DFT results

wurtz-kesterite ZnAg2SiS4 by r2SCAN meta-GGA → bulk modulus 67 GPa
TiMnP (space group P-62m) by r2SCAN meta-GGA → largest atomic moment 2.40 μB, magnetisation 0.18 T, size of the spin polarisation at Fermi level 3 %, lead of parallel spins over the best other order -95 meV per magnetic atom
LiMnS2 (space group I-42d) by r²SCAN+rVV10 → formation energy -1.0 eV/atom
Li3TaSe4 (space group P-43m) by DFT (PBE) → volume 31 Å³/atom
NbSCl (space group R3m) by DFT (PBEsol) → density 4.41 g/cm³
hexagonal Tb2O3 by r2SCAN meta-GGA → formation energy -3.8 eV/atom [observed: Tb2O3 (Ia-3): formation enthalpy = -1865 kJ/mol (powder, 298.15 K, assessed solution calorimetry)]
La2SeS2 (space group Pnma) by r2SCAN meta-GGA → density 5.27 g/cm³, energy above competing phases 28 meV/atom, cohesive energy 5.70 eV/atom
Pt5Y (space group F-43m) by r2SCAN meta-GGA → magnetic moment 0.0 μB/atom
Mo2F7 (space group Cmcm) by r²SCAN+U → formation energy -2.7 eV/atom
Mo2CaO4 (space group I-4m2) by r2SCAN meta-GGA → largest atomic moment 1.04 μB, magnetisation 0.00 T, lead of parallel spins over the best other order -395 meV per magnetic atom
KLaO2 (space group R-3m) by HSE06 hybrid DFT → volume 19 Å³/atom [observed: volume = 18.49 Å³/atom (diffraction)]
ordered Hf0.5Zr0.5Zn (space group Fm-3m) by r2SCAN meta-GGA → shear modulus 54 GPa, Young's modulus 142 GPa
Sn2B2O3Te2 (space group P3), no spin by r²SCAN+rVV10 → formation energy -1.5 eV/atom
BaPd2Bi2 (space group P4/nmm) by r²SCAN+rVV10 → magnetic moment 0.0 μB/atom
NiLiNa2H6 (space group Fm-3m) by r2SCAN meta-GGA → density of H s states at the Fermi level 0.052 per eV per atom of any kind
BeTe2 (space group P-42_1m) by rev-vdW-DF2 → calculated least direct gap 0.76 eV
CuCoSe2O6 (space group P2_1/c) by r²SCAN+U → volume 11 Å³/atom
Sn3InAuK4 (space group Cc) by DFT (PBE) → formation energy -0.3 eV/atom
OsRuTa (space group Pnma) by DFT (PBE) → density 16.95 g/cm³, cohesive energy 7.98 eV/atom, states at Fermi level 0.71 per eV per atom
GaRh2NaP (space group I4mm) by r²SCAN+rVV10 → density 6.72 g/cm³, energy above competing phases 29 meV/atom, cohesive energy 4.56 eV/atom, states at Fermi level 0.42 per eV per atom
ZrRb2F6 (space group P-3m1) by r2SCAN meta-GGA → volume 17 Å³/atom [observed: volume = 17.60 Å³/atom (diffraction)]
GdRbTe4 (space group P4/nbm) by r2SCAN meta-GGA → shear modulus 17 GPa, Young's modulus 42 GPa
KAuSe (space group Cmcm) by DD-r²SCANH with spin-orbit coupling → calculated band gap 3.3 eV
K5Na7O6 (space group C2) by HSE06 hybrid DFT → calculated least direct gap 3.26 eV